Computed values

A15 Ti3Hg was studied in PBE, where its calculated band gap equals 0.0 eV.
Within LAK, NaNGeO (space group R3m) is found to have a volume of 18 Å³/atom.
zircon-type ZrSiO4 was studied in rigid-ion Morse (force field), where its volume equals 11 Å³/atom. In experiments on it, the volume is 10.90 Å³/atom (diffraction).
MgZnO2 (space group R-3m) (+0.8% uniaxial strain along [1-100]) was studied in PET-OMAD-S (machine-learned potential), where its volume equals 10 Å³/atom.
Within MACE-MPA-0 (machine-learned potential), ScAlNAs (space group P3m1) is found to have an energy of formation of -1.0 eV/atom.
tantalum diarsenide (TaAs2) (space group C2/m) was studied in LDA, where its volume equals 17 Å³/atom.
molybdenum phosphide (MoP) (space group P-6m2) (at 4 GPa) was studied in PET-OMAD-S (machine-learned potential), where its elastic constant C44 equals 174.5 GPa, its Poisson's ratio (Hill average) equals 0.284, its longitudinal speed of sound in a polycrystal equals 7.208 km/s, its transverse speed of sound in a polycrystal equals 3.957 km/s and its elastic Debye temperature equals 547.2 K. When MoP (hexagonal WC-type, P-6m2) at ambient pressure is measured, the Debye temperature is 573 K (single crystal, calorimetric, specific heat).
beta-tin silicon (space group I41/amd) was studied in r2SCAN, where its volume equals 15 Å³/atom. In experiments on Si (Fd-3m), the volume is 20.02 Å³/atom (diffraction).